DFT results

| formula | space group | system | functional | result | lab value |
|---|---|---|---|---|---|
| C₁₂H₁₄Ru | No. 19 | - | MS1 | computed direct gap E_g,dir 3.430 eV | - |
| lead oxide (Pb₃O₄) | No. 14 | - | vdW-DF3-opt2 | computed E_g 1.81 eV | Pb3O4 (P42/mbc): band gap = 2.1 eV (powder, optical) |
| MgCd₅S₅Se | No. 156 | - | PBEsol | hole conductivity effective mass (directional harmonic mean) 0.375 mₑ | - |
| C3H8ClNO4 | P21/c | at 3 GPa | r2SCAN+D3(BJ) | electron effective mass m* 1.36 mₑ | - |
| indium lanthanum sulfide (InLaS₂) | No. 166 | - | PBEsol | V/N 26.7 Å³ per atom | - |
| Au3RuF7 | Imm2 | - | PBEsol | mean density of states in a window of roughly ±0.4 eV centred on E_F 0.535 states/eV per atom; spin polarization P close to the Fermi level -28.72 %; largest on-site spin moment 1.419 μ_B | - |
| Ni3Ag | Pm-3m | - | EAM (force field) | B_0 122 GPa | - |
| cesium yttrium hydride (CsY₂H₇) | No. 65 | - | AK13 | computed direct gap E_g,dir 4.802 eV | - |
| In-Hf-Rh compound In₃HfRh₈ | No. 156 | - | LDA | mean density of states in a window of roughly ±0.4 eV centred on E_F 0.899 states/eV per atom | - |
| TiPt₂S₂Se₄ | No. 8 | fixed ZrPt₂S₂Se₄ cell | r2SCAN+D3(BJ) | electron effective mass m* 0.63 mₑ | - |
| barium chromium oxide (BaCrO₄) | No. 88 | -1% axial strain in the [100] direction | PBEsol | strain energy 0.185 meV per atom; uniaxial tensile stress (negative in compression) -0.285 GPa | - |
| ordered Ge₀.₂₅Si₀.₇₅O₂ | No. 65 | fixed SnSi₃O₈ cell | PBEsol | static dielectric constant κ 16.0 | - |
| Ir8Li3HgGe4 | I4/mmm | - | PET-OMAD-S (machine-learned potential) | second-order elastic constant C44 72.35 GPa; Voigt-Reuss-Hill Poisson ratio ν_VRH 0.320; longitudinal sound speed in the polycrystalline material 4.090 km s⁻¹; S-wave velocity of the polycrystalline material 2.104 km s⁻¹; θ_D from the mean sound velocity 293.1 K | - |
| Pd-Ag-Cu-In compound Pd₂AgCu₂In | No. 187 | - | r2SCAN | computed E_g 0.00 eV | - |
| ordered Si₀.₅Ge₀.₅ | No. 187 | +1.5% equibiaxial strain in (10-10) | GLLB-SC | computed E_g 0.53 eV | Si0.5Ge0.5 (alloy, amorphous): optical gap = 1.45 eV (film, hydrogenated a-Si,Ge:H, about 50 at.% Ge, glow discharge, Tauc plot) |
| LaRhSiP | P4/nmm | - | TM | V/N 19.5 Å³ per atom | - |
| sodium nitride (NaN₃) | No. 166 | - | HSE06 | computed direct gap E_g,dir 5.779 eV; hole conductivity effective mass (directional harmonic mean) 2.081 mₑ | - |
| barium lanthanum manganese sulfide (BaLaMn₂S₅) | No. 123 | - | PBEsol | mean density of states in a window of roughly ±0.2 eV centred on E_F 0.352 states/eV per atom; spin polarization P close to the Fermi level -3.65 %; largest on-site spin moment 3.694 μ_B; magneto-crystalline anisotropy energy per atom (positive values indicate an easy axis) 0.013 meV per atom; E_MCA/V (easy axis positive) 0.098 MJ/m³; orbital moment m_orb of the most strongly magnetic element 0.002 μ_B | - |
| manganese boride (MnB₂) | No. 191 | +2.4% axial strain in the [0001] direction | mTASK | net magnetic moment μ 0.00 μ_B/atom | unstrained MnB2 (AlB2 type, P6/mmm): saturation moment per atom = 0.0833 μB (bulk magnetic measurements) |
| titanium nickel germanide (TiNiGe) | No. 189 | - | PET-OMat-S (machine-learned potential) | V/N 14.0 Å³ per atom | - |
| Mg-Cd-Sc-In compound MgCd₂Sc₆In₃ | No. 12 | - | HSE06 | ΔE_f -0.40 eV atom⁻¹ | - |
| C28H15N5 | P-1 | at 1.5 GPa | HSE06+D3(BJ) | V/N 9.3 Å³ per atom | C28H15N5 (P-1) at ambient pressure: volume = 10.91 Å³/atom (293 K, diffraction) |
| barium iridium boride (BaIr₂B₂) | No. 139 | - | LDA | ΔE_f -0.56 eV atom⁻¹ | - |
| ordered Ga₀.₅Al₀.₅BAs₂ | No. 46 | - | PET-OMat-S (machine-learned potential) | G_H 55.18 GPa; Young's modulus E in the Hill approximation 136.3 GPa; highest Γ-point phonon frequency of the simulation cell 619.9 1/cm; energy difference ΔE with respect to the Amm2 ordered configuration 13.96 meV per atom; Voigt-Reuss-Hill Poisson ratio ν_VRH 0.235; empirical Vickers hardness estimate 8.332 GPa | - |